Calculated properties

antifluorite rubidium selenide in Fm-3m; GW (G₀W₀@LDA); computed band gap: 3.10 eV
zincblende zinc telluride, -1.2% equibiaxial strain in (001); optB86b-vdW; volume: 28.5 Å³ per atom [observed: unstrained ZnTe (F-43m): volume = 28.22 Å³/atom (diffraction)]